HgSO₄ (Pmn2₁, #31), nanosheet, 2L / r²SCAN+rVV10 / electron affinity 4.95 eV
4H-SiC (101̄0) surface, hydrogen-terminated film, 10.7 Å thick / PBE / electron affinity 2.44 eV
GeAs, nanosheet / PBEsol / electron affinity 3.76 eV
AlGa₅Se₆, nanosheet / PBE+D3 (remark: doubtful) / electron affinity 3.69 eV
HfZr₄O₁₀ (101) surface (I4/m, #87), 8.5 Å thick / r2SCAN / electron affinity 2.18 eV
γ-InSe, nanosheet, layer number N = 1 / HSE06@PBE / electron affinity 4.13 eV; vs expt.: InSe (layered, R3m): electron affinity = 4.45 eV (few layers)
MgZnSe₂ (101̄0) surface (R3̄m, #166), 6.6 Å thick / r2SCAN / electron affinity 4.43 eV
Cu2GeSe3 (Cc), (010) surface, 11.8 Å film / SCAN / electron affinity 4.82 eV
Mg3ICl5 (P31m), sheet, 2 layers / HSE06@PBE (remark: doubtful) / electron affinity 1.86 eV
wurtzite InP (P63mc), (11-20) surface, 6.2 Å film / r2SCAN / electron affinity 4.13 eV; vs expt.: InP (F-43m): electron affinity = 4.4 eV (300 K)
GeSi₅ (112̄0) surface (P3m1, #156), hydrogen-terminated film, 7.8 Å thick / HSEsol / electron affinity 3.34 eV
GeSiO₄ (001) surface (P4̄2₁m, #113), 5.6 Å thick / PBE+D3 / electron affinity 5.21 eV
CdHgS₂ (100) surface (Pca2₁, #29), 7.2 Å thick / LDA / electron affinity 4.85 eV
LiC (Immm), (010) surface, 12.1 Å film / PBEsol / electron affinity 3.60 eV
YScInN₃ (112̄0) surface (P3m1, #156), 6.6 Å thick / PBEsol / electron affinity 2.93 eV
Pb₄SeS₃, nanosheet / LDA (remark: doubtful) / electron affinity 4.48 eV
BaSrHf₂O₆ (100) surface (I4̄2m, #121), 11.6 Å thick / PBEsol / electron affinity 2.16 eV
Al₂CTe (112̄0) surface (R3m, #160), 9.2 Å thick / PBE / electron affinity 3.95 eV
corundum-type In₂O₃ (0001) surface, 4.8 Å thick / LDA / electron affinity 4.68 eV; vs expt.: In2O3 (Ia-3): electron affinity = 4.5 eV
Mo₄TeSeS₆, nanosheet / SCAN (remark: doubtful) / electron affinity 3.94 eV
InS (P6₃/mmc, #194), nanosheet, layer number N = 1 / PBE+D3(BJ) / electron affinity 4.55 eV
ZrO2 (P42/nmc), (100) surface, 3.6 Å film / r2SCAN / electron affinity 2.45 eV; vs expt.: ZrO2 (phase not stated): electron affinity = 2.5 eV
Ga₃P₂As (112̄0) surface (P3m1, #156), 5.8 Å thick / HSE06@PBE / electron affinity 4.73 eV
β-Si3N4 (P63/m), (0001) surface, 5.8 Å film / LDA / electron affinity 4.18 eV; vs expt.: Si3N4 (amorphous): electron affinity = 2.1 eV